* TaPtCuZn in F-43m, Ni substituting for Pt, 1 in 8: HISS density of states within about 0.4 eV of the Fermi level 0.245 states/eV per atom
* EuH2 in Pnma, orthorhombic: GGA-PBEsol volume 12 Å³ per atom [expt.: volume 14.20 Å³/atom (diffraction)]
* CaNiO in P42/mmc: HSE06 hybrid DFT calculated band gap 0.0 eV
* InIrO4 in P2/c, monoclinic, neutral point defect In_Ir, 24-atom cell, from the pure elements: GGA-PBEsol defect formation energy -1.5 eV